DFT results

SCAN run on orthorhombic K₂NaGaAs₂ (#72), (001) plane strained biaxially by -3%, remaining dimensions unchanged finished: conduction-band effective mass = 0.77 mₑ
GGA-PBEsol run on cubic zirconium (#225) finished: average volume per atom = 22.2 Å3/atom [lab value: Zr (Im-3m): volume = 23.72 Å³/atom (diffraction)]
GGA-PBE run on 8H-carborundum, +1% [11̄00] uniaxial strain finished: average volume per atom = 10.6 Å3/atom [lab value: unstrained SiC (8-layer polytype, P63mc): volume = 10.34 Å³/atom (diffraction)]
PET-OMAD-S (machine-learned potential) run on SrIn2 (P63/mmc), -1% uniaxial strain along [1-100] finished: average volume per atom = 28.6 Å3/atom
GGA-PBE run on monoclinic barium disilicate (#12) finished: conduction-band effective mass = 0.49 mₑ
PBE+D3(BJ) run on monoclinic CdZnP₂S₆ (#5), (001) plane strained biaxially by +2%, remaining dimensions unchanged (remark: doubtful) finished: mh* (harmonic average over directions) = 0.899 mₑ
PET-OMat-S+D3(BJ) (machine-learned potential) run on monoclinic SnZnO₂ (#6), P = 12 GPa finished: average volume per atom = 12.8 Å3/atom
rVV10 run on tetragonal ZnSn₃O₄ (#99), P = 6 GPa finished: conduction-band effective mass = 0.43 mₑ
r2SCAN+D3(BJ) run on tetragonal In₃Al₂Sb₅ (#119) finished: calculated E_gap = 0.53 eV
PW91 run on cubic strontium titanium trioxide (#221) finished: average volume per atom = 12.2 Å3/atom [lab value: volume = 11.91 Å³/atom (diffraction)]
r²SCAN run on GeSSe, 2D form, +0.8% equibiaxial in-plane strain finished: E_strained − E_unstrained = 1.530 meV per atom, mean normal membrane stress (tension positive) = 0.894 N/m
GGA-PBEsol run on orthorhombic Pt₇Si₄ (#44), P = 2 GPa finished: electronic density of states near the Fermi level (within about 0.4 eV) = 0.321 states/eV per atom
GGA-PBEsol run on tetragonal CsGeBrCl₂ (#123) finished: lowest Γ-point phonon frequency excluding acoustic modes (imaginary reported as negative) = -106.3 cm^-1
DFT-LDA run on TaNbN2 (P-6m2), +3% uniaxial strain along [11-20] finished: electronic density of states near the Fermi level (within about 0.2 eV) = 0.080 states/eV per atom, E_strained − E_unstrained = 14.96 meV per atom, uniaxial stress (tension positive) = 15.55 GPa
WC run on SnTi2O6 (C2) (remark: doubtful) finished: mh* (harmonic average over directions) = 3.247 mₑ
GGA-PBEsol run on tetragonal CdFeO₂ (#123), P = 4.5 GPa finished: net magnetic moment μ = 0.78 μB per atom
MACE-MPA-0+D3(BJ) (machine-learned potential) run on In3Ga5TeSe7 (Cm), +1.6% biaxial strain in the (100) plane finished: E_strained − E_unstrained = 3.995 meV per atom, average in-plane stress (tensile positive) = 1.417 GPa
GW (G₀W₀@PBE) run on wurtzite gallium monoarsenide, strained +6.75% in shear between [112̄0] and [11̄00] finished: calculated E_gap = 0.94 eV [lab value: unstrained GaAs (F-43m): band gap = 1.42 eV (300 K)]
DFT-LDA run on YGa2AlN4 (P2/m), on the lattice of YSc2AlN4 finished: modulus of rigidity (Hill average) = 63.36 GPa, Young's modulus (Voigt–Reuss–Hill average) = 164.0 GPa, ν (Hill average) = 0.294, isotropic aggregate VP = 6.123 km/s, polycrystalline shear wave velocity = 3.307 km/s
GGA-PBE run on GaBP2 (R3m), +1% biaxial strain in the (0001) plane finished: E_strained − E_unstrained = 2.238 meV per atom, average in-plane stress (tensile positive) = 2.222 GPa
LAK run on monoclinic Al₄P₃Sb (#8), strained +2.4% in shear between [010] and [001] (remark: doubtful) finished: mh* (harmonic average over directions) = 0.312 mₑ
GGA-PBEsol run on w-boron nitride (#186), biaxially strained by +0.8% in the (112̄0) plane (remark: without LO-TO splitting) finished: maximum zone-center phonon frequency (no LO-TO splitting) = 1106 cm^-1 [lab value: unstrained BN (hexagonal, AA' stacking, P63/mmc): highest zone-centre phonon = 1366 cm⁻¹ (Raman spectroscopy)]
GGA-PBEsol run on tetragonal RuNi (#123), strained +1.5% in shear between [001] and [100] finished: electronic density of states near the Fermi level (within about 0.2 eV) = 1.366 states/eV per atom, ⟨vF⟩ = 3.707 10⁵ m/s, E_strained − E_unstrained = 1.606 meV per atom, shear stress = 2.937 GPa
GGA-PBE run on rhombohedral TaWCN (#160) (remark: doubtful: it includes the strain energy of another functional's geometry) finished: heat of formation = -0.33 eV/atom
r²SCAN run on CaMnCO4 (Ccc2) finished: largest local spin magnetic moment μ_spin = 4.350 μ_B
r²SCAN run on cubic GeSn₇ (#215), uniaxial strain ∥ [110]: +1.6%, transverse dimensions constant finished: average nearest-neighbor distance ⟨dNN⟩ = 2.763 Å, minimum distance from Ge to its nearest neighbors = 2.713 Å, first-shell Ge bond distance (max.) = 2.725 Å
DFT-LDA run on trigonal W₄Se₅Te₃ (#156) (remark: doubtful: it includes the strain energy of another functional's geometry) finished: heat of formation = -0.13 eV/atom
RPBE run on monoclinic Mn₅Se₈ (#12) finished: net magnetic moment μ = 0.18 μB per atom
rev-vdW-DF2 run on Si7C6Ge (R3m) finished: electronic density of states near the Fermi level (within about 0.4 eV) = 0.133 states/eV per atom
r²SCAN run on InBC (P63/mmc) finished: heat of formation = 0.38 eV/atom
optB88-vdW run on rhombohedral InBi₃Te₃ (#160), biaxially strained by +2% in the (0001) plane finished: calculated E_gap = 0.00 eV
GGA-PBEsol run on TaAs (F-43m) finished: electronic density of states near the Fermi level (within about 0.2 eV) = 1.110 states/eV per atom, relative energy E_rel (reference: I41md structure) = 1182 meV per atom